* tetragonal Cs2PbZnBr6 (P4/mmm): PBE electron effective mass 0.35 mₑ
* cubic LaTiPt2 (Fm-3m): r²SCAN (remark: not the ground state) E_form -0.72 eV atom⁻¹
* rhombohedral ordered NiGe0.25Si0.75 (R3): revPBE N(E) within ~0.2 eV of E_F 0.362 states/eV per atom
* rhombohedral NiPt (R-3m), on the lattice of NiCu: PBEsol net magnetization 0.38 Bohr magnetons per atom [lab value: unstrained Ni0.5Pt0.5 (alloy, Fm-3m): saturation moment per atom 0.22 μB (average moment per atom)]
* ZrPtS2Se2, nanosheet, +1.5% biaxial strain in its plane: PBEsol orientationally averaged effective hole mass (harmonic average) 0.666 mₑ, energy relative to the unstrained structure 3.957 meV/atom, mean in-plane 2D stress (positive = tensile) 1.253 N/m
* monoclinic Cd2ZnTe3 (Cm), +0.5% uniaxial strain along [001]: BLYP+D3 electron effective mass 0.05 mₑ
* tetragonal In2BAlN4 (I-4), +2% biaxial strain in the (001) plane, other dimensions held: PBEsol calculated VBM–CBM gap 1.22 eV
* 3R-MoSSe (R3m): LDA atomic volume 17.9 Å3/atom
* tetragonal SrBaHf2O6 (P4/mmm), +1.6% biaxial strain in the (110) plane, other dimensions held: PBE calculated smallest direct gap 3.778 eV
* Ni2V2Ta2O9 (P-3c1): PBE+U lattice parameter along the a axis 5.211 angstrom, c 14.51 angstrom
* PtNiSi2 (Pmn21), +0.75% uniaxial strain along [010]: PBEsol atomic volume 13.5 Å3/atom
* Ni3Cd3AlAs (Pmm2): PBEsol N(E) within ~0.2 eV of E_F 0.377 states/eV per atom
* tetragonal Li4AsI (I4/mmm): PBE calculated VBM–CBM gap 0.00 eV
* cubic Sn3AlN (Pm-3m): PBEsol E_form 0.45 eV atom⁻¹
* WVCN (Pmm2), at 4 GPa: PBE lattice parameter along the a axis 2.763 angstrom, b lattice parameter 2.843 angstrom, c 4.878 angstrom, crystal density 11.30 g cm⁻³, ⟨d_NN⟩ 2.129 angstrom
* In3AlO6 (R3): SevenNet-l3i5+D3(BJ) (machine-learned potential) atomic volume 11.7 Å3/atom